Calculated properties

[r2SCAN, quasi-harmonic to first order] orthorhombic-I HfO2 (Pbca): r2SCAN-calculated average linear thermal expansivity at room temperature = 5.7 ppm/K, mean linear CTE (300–1000 K, r2SCAN) = 6.9 ppm/K, thermodynamic Gruneisen parameter γth at room temperature from the r2SCAN meta-GGA = 1.44, (∂P/∂T)_V at room temperature (r2SCAN) = 4.07 MPa/K; vs measured: HfO2 (P21/c): linear thermal expansion coefficient = 5.27 10⁻⁶/K (295 K, compiled room-temperature measurements)
[r2SCAN, quasi-harmonic to first order] rock salt NbC (Fm3̄m, #225): r2SCAN-calculated average linear thermal expansivity at room temperature = 6.7 ppm/K, mean linear CTE (300–1000 K, r2SCAN) = 7.9 ppm/K, thermodynamic Gruneisen parameter γth at room temperature from the r2SCAN meta-GGA = 2.21, (∂P/∂T)_V at room temperature (r2SCAN) = 6.16 MPa/K; vs measured: linear thermal expansion coefficient = 6.84 10⁻⁶/K (face-centred cubic)